DFT results

According to r2SCAN meta-GGA, EuNiSn2 (Cmcm) has a volume of 22.7 Å³ per atom. According to r2SCAN meta-GGA, CoTeO2F2 (I41md) has a volume of 13.3 Å³ per atom. According to r2SCAN+U, LiMgFeF6 (Cmmm) has a volume of 10.8 Å³ per atom. At the r2SCAN meta-GGA level, Li2LuBO4 (I-42m) shows a volume of 8.5 Å³ per atom. At the r2SCAN meta-GGA level, CsTlSn2Te6 (P1) shows a volume of 41.6 Å³ per atom. At the HSEsol level, lithium trichlorostannate (R3c) shows a volume of 24.5 Å³ per atom. At the r2SCAN+U level, La2ZnNiO5 (P2/m) shows a volume of 12.9 Å³ per atom. According to HSE06 hybrid DFT, LiLuSe2 (I41/amd) has a volume of 22.3 Å³ per atom. Measurements on Ag3SbS3 (R3c) find a volume of 21.94 Å³/atom (diffraction). At the r2SCAN+rVV10 level, silver orthothioantimonite (R3) shows a volume of 25.0 Å³ per atom. According to DFT (PBE), Cs2Au2Hg (I4/mmm) has a volume of 52.0 Å³ per atom. According to r2SCAN meta-GGA, TcP3 (Pnma) has a volume of 15.4 Å³ per atom. According to r2SCAN meta-GGA, K3NCl6 (C2/m) has a volume of 30.2 Å³ per atom. According to DFT (PBE), Ta3Ru2Ir5Cu10 (P4/mmm) has a volume of 13.7 Å³ per atom. As measured, SnSe2 (P-3m1) has a volume of 25.74 Å³/atom (diffraction). At the DFT (PBE) level, stannic selenide (P-3m1) shows a volume of 30.3 Å³ per atom. According to r2SCAN meta-GGA, NaIrIn4 (Fmmm) (NSP calculation) has a volume of 23.7 Å³ per atom. According to r2SCAN meta-GGA, RbNaCd3O4 (Cm) has a volume of 17.0 Å³ per atom. At the r2SCAN meta-GGA level, KTiCl3 (Pnma) shows a volume of 25.8 Å³ per atom. According to r2SCAN meta-GGA, CaMgAu2 (Fm-3m) has a volume of 20.7 Å³ per atom. According to r2SCAN+U, BaNi3O6 (Cmcm) has a volume of 13.0 Å³ per atom. According to r2SCAN meta-GGA, LaCuSiS4 (Ama2) has a volume of 21.5 Å³ per atom. As measured, SrFe2O4 (P21/c) has a volume of 14.32 Å³/atom (diffraction). At the HSE06 hybrid DFT level, SrFe2O4 (Cmc21) shows a volume of 14.3 Å³ per atom. According to r2SCAN meta-GGA, BaTcO3 (Pm-3m) has a volume of 13.2 Å³ per atom. According to r2SCAN meta-GGA, RbPtAs (P21/c) (NSP calculation) has a volume of 28.1 Å³ per atom. At the r2SCAN meta-GGA level, LuYAc2S6 (P21/c) shows a volume of 26.0 Å³ per atom.